Benchmark for SrIrP (P213)

Lattice constant a: calculated: PBEsol 6.309 Å | lab: 6.325 Å (powder diffraction)